Computed values

r2SCAN+rVV10 run on I4/mmm Ba2ZnN2(110) on P63/mmc MoSe2(0001) finished: work of separation = 0.549 J m-2, shortest interatomic distance across the interface = 3.43 Å, interface dipole potential = -1.47 eV
r2SCAN+rVV10 run on Rh(111)/LiNbO3(11−20) interface (remark: this method failed a lab check: a work of adhesion's change between two substrates) finished: work of separation = 1.27 J m-2, work of adhesion Wad (at most 2γ_metal) = 1.27 J m-2, equilibrium wetting angle θeq = 122 degrees
HSE06 + SOC run on In0.1875Al0.8125As0.5625P0.4375–GaAs heterointerface, coherently strained to (001)-oriented GaAs finished: barrier height for electrons going from the first layer to the second layer = -0.0574 eV, barrier height for holes going from the first layer to the second layer = -0.632 eV, computed band gap of the first layer = 1.99 eV, computed band gap of the second layer = 1.30 eV
r2SCAN+rVV10 run on P4_32_12 Cu2S(101) on top of Amm2 BaTiO3(100) finished: work of separation = 0.683 J m-2, shortest interatomic distance across the interface = 1.87 Å, interface dipole potential = 2.24 eV
r2SCAN+rVV10 with HSE06 band edges run on P4/nmm BiOI(001)/F-43m InP(110) heterostructure finished: barrier height for holes going from the film to the substrate = -1.70 eV, barrier height for electrons going from the substrate to the film = -1.07 eV
r2SCAN+rVV10 run on Fm-3m Al(111) on top of Pm-3m TiIr3(111) finished: work of separation = 5.06 J m-2, shortest interatomic distance across the interface = 2.53 Å, work function of the film minus that of the substrate = -1.01 eV
DFT-r2SCAN run on quaternary Heusler SnNiCoMn (space group #216) finished: maximum local magnetic moment = 3.80 Bohr magnetons, saturation magnetization = 1.26 T, magnitude of the spin polarization at the Fermi level = 48 %, energy gain of the FM state over the most stable alternative spin configuration = 104 meV per magnetic atom; vs observed: saturation moment per atom 1.2 μB (5 K, magnetisation isotherm to 50 kOe)
r2SCAN+rVV10 run on CuZn(110) on LaAlO3(10−14) (rhombohedral perovskite structure) finished: separation between the metal and substrate slabs = 2.27 Å
r2SCAN with HSE06 band edges run on ZrO2 covered by WSi3 (remark: a learned potential made the glass; doubtful) finished: p-type barrier height = 3.97 eV
r2SCAN+rVV10 run on Pnma Ni2Si(001) on top of P4_2/mnm Bi2MgO6(101) finished: shortest interatomic distance across the interface = 1.61 Å, interface dipole potential = -1.17 eV
DFT-r2SCAN run on GaV3C (space group #62) finished: mass density = 6.36 g/cm^3, formation energy with respect to competing phases = 96 meV per atom, E_coh = 5.30 eV per atom, D(EF) = 0.33 per eV per atom
r2SCAN+rVV10 run on P6/mmm YSi2(11-20) on top of P-4m2 CdZnTe2(100) [zincblende (110)], fit 3 (remark: this method failed a lab check: work of separation) finished: work of separation = 0.454 J m-2
r2SCAN+rVV10 with HSE06 band edges run on I4/mmm RbAgO(110)/P4_2/mnm SnO2(101) heterostructure finished: barrier height for holes going from the film to the substrate = 0.328 eV, barrier height for electrons going from the substrate to the film = 0.356 eV
r2SCAN+rVV10 with HSE06 band edges run on MoTe2/MoSeS bilayer (remark: this method failed a lab check: barrier for holes) finished: barrier height for holes going from the bottom layer to the top layer = -1.14 eV
r2SCAN+rVV10 with HSE06 band edges run on I4/mmm Pt2Si(112) contact to P-4m2 AlInP2(112) [zincblende (110)] (remark: this method failed a lab check: a barrier's change between two metals on one substrate) finished: n-type barrier height = 0.987 eV, p-type barrier height = 1.20 eV
r2SCAN+rVV10 run on Fm-3m PbTe(100) on top of P4_2/mnm TiO2(100) finished: work of separation = 0.474 J m-2, shortest interatomic distance across the interface = 2.60 Å, interface dipole potential = -0.615 eV
HSE06 with r2SCAN's spin-orbit shift run on MoTeS/MoS2 bilayer finished: computed band gap of the bottom layer = 2.07 eV, computed band gap of the top layer = 1.49 eV
r2SCAN+rVV10 run on Pna2_1 MgGeN2(010) on top of R-3c Fe2O3(01-12) finished: work of separation = 2.88 J m-2, shortest interatomic distance across the interface = 1.85 Å, interface dipole potential = -0.605 eV
r2SCAN+rVV10 with HSE06 band edges run on Pnma CaTiO3(001)/I-42d CuInS2(110) heterostructure finished: barrier height for holes going from the film to the substrate = -2.53 eV, barrier height for electrons going from the substrate to the film = 0.211 eV
DFT-r2SCAN run on KYC2O6 (space group #15) finished: volume per atom = 13.0 Å^3/atom
r2SCAN+rVV10 run on P-4m2 InGaSb2(100) [zincblende (110)] on top of F-43m InAs(110) finished: work of separation = 1.30 J m-2, shortest interatomic distance across the interface = 2.61 Å, interface dipole potential = -0.153 eV
r2SCAN+rVV10 run on Fm-3m Ag(111) on top of Pnnm CaBr2(110) finished: shortest interatomic distance across the interface = 2.90 Å, interface dipole potential = 0.139 eV
r2SCAN+rVV10 run on Fm-3m HfN(100) on top of Fm-3m SrSe(100), fit 2 finished: shortest interatomic distance across the interface = 2.93 Å, interface dipole potential = 0.181 eV
r2SCAN+rVV10 run on R-3m KLuS2(10-14) on P63/mmc MoTe2(0001) finished: work of separation = 0.309 J m-2, shortest interatomic distance across the interface = 3.53 Å, interface dipole potential = -0.197 eV
r2SCAN+rVV10 run on Fd-3m C(110) on top of P2_1/c SrBiO3(010), fit 2 finished: shortest interatomic distance across the interface = 1.30 Å
r2SCAN+rVV10 run on GaZn2O2N (space group #36) finished: mass density = 5.88 g/cm^3, formation energy with respect to competing phases = 18 meV per atom, E_coh = 4.15 eV per atom
r2SCAN+rVV10 with HSE06 band edges run on Im-3m Ta(110) on Fm-3m KCl(100), fit 2 (remark: this method failed a lab check: a barrier's change between two metals on one substrate) finished: n-type barrier height = 2.08 eV, p-type barrier height = 4.52 eV
r2SCAN+rVV10 with HSE06 band edges run on BiOCl/WSe2 bilayer finished: barrier height for electrons going from the bottom layer to the top layer = -1.15 eV
r2SCAN+rVV10 run on Ga3AlP4 (space group I-42m) finished: Wad on Mg(0001) (r²SCAN+rVV10) = 1.12 J m-2, γ_int with Mg(0001) (r²SCAN+rVV10) = 0.68 J m-2, adhesion-to-cohesion ratio for contact with magnesium (0001) at the r²SCAN-rVV10 level = 0.788
r2SCAN+rVV10 with HSE06 band edges run on I-4 ZnGa2S4(100)/P6_3mc AlN(11-20) heterostructure finished: barrier height for holes going from the film to the substrate = -1.46 eV, barrier height for electrons going from the substrate to the film = -3.53 eV
r2SCAN+rVV10 with HSE06 band edges run on Fm-3m Pt(111) contact to R-3m KBiS2(10-14) (remark: this method failed a lab check: a barrier's change between two metals on one substrate) finished: n-type barrier height = 0.0586 eV, p-type barrier height = 1.63 eV
r2SCAN+rVV10 run on Fm-3m Au(111) on top of P4/nmm CaHCl(001) (remark: this method failed a lab check: work of separation) finished: work of separation = 0.366 J m-2